| Formula | Space group | System | Functional | Remark | Result | observed |
|---|---|---|---|---|---|---|
| SiO2 | P21/c, No. 14 | -0.8% biaxial strain in the (001) plane | HSE06+BSE | - | exciton binding energy (lowest direct state) 1.247 eV; n_BSE(589 nm) 1.550 | unstrained SiO2 (tridymite): refractive index 1.47 (at 589 nm); unstrained SiO2 (α-quartz, P3121): exciton binding energy 0.6 eV (single crystal, approximate, absorption edge minus first exciton peak) |
| ordered Si0.25Ge0.75SSe | P1, No. 1 | - | HSE | - | crystallographic density Dx 3.643 g/cc; avg. NN distance rNN 2.236 Å; lattice constant a 6.184 Å; b-axis length 6.188 Å; c-axis lattice parameter 8.264 Å; average distance between Ge and its 4 nearest neighbours 2.299 Å | - |
| In2GaTe3 | P-3m1, No. 164 | -1% biaxial strain in the (0001) plane | GGA-PBEsol | - | mean atomic volume 27.4 A^3/atom | - |
| Tl3BiSe3 | R3m | - | HSE | - | calculated bandgap 1.14 eV | - |
| BeHgCdSe3 | Imm2, No. 44 | - | HSE | - | lattice constant a 4.036 Å; b-axis length 4.047 Å; c-axis lattice parameter 18.10 Å; crystallographic density Dx 6.277 g/cc; avg. NN distance rNN 2.473 Å | - |
| PdPtSn2S8 | P-1, No. 2 | - | r2SCAN+rVV10 | doubtful: it includes the strain energy of another functional's geometry | formation enthalpy -0.52 eV/atom | - |
| Au2SiS3 | Cmc21 | - | MACE-MPA-0 (machine-learned potential) | - | formation enthalpy -0.32 eV/atom | - |
| BaSiS3 | C2/m | - | r²SCAN | - | calculated bandgap 3.27 eV | - |
| IrIn6 | P4/mmm, No. 123 | - | GGA-PBEsol | - | formation enthalpy -0.02 eV/atom | - |
| KCuC2 | P4/mmm | - | vdW-DF3-opt2 | - | mean atomic volume 21.5 A^3/atom | KCuC2 (P42/mmc): volume 22.92 Å³/atom (diffraction) |
| NiAs-type TiS | - | -2.4% biaxial strain in the (10-10) plane, other dimensions held | LDA | without LO-TO splitting | highest phonon wavenumber at q = 0 (without LO–TO splitting) 409 cm⁻¹ | - |
| Ti2TaCu3 | P2/m | - | MS1 | - | formation enthalpy -0.02 eV/atom | - |
| ordered Cd0.2Zn0.8S0.6Se0.4 | R3m, No. 160 | - | HSE | - | calculated minimum direct band gap 2.308 eV; hole effective mass (harmonic mean over directions) 0.425 m₀ | - |
| Ta2NbRu2Cu | P4mm, No. 99 | - | BEEF-vdW | - | mean atomic volume 15.9 A^3/atom | - |
| PdNiAgIn2 | P3m1 | at 8 GPa | GGA-PBEsol | - | electron-phonon resistivity at 300 K 8.8 μΩ cm | - |
| Ta2Si | I4/mcm, No. 140 | +2.4% biaxial strain in the (110) plane | HSE | - | lowest zone-center optical phonon frequency (negative if imaginary) 93.96 cm⁻¹ | - |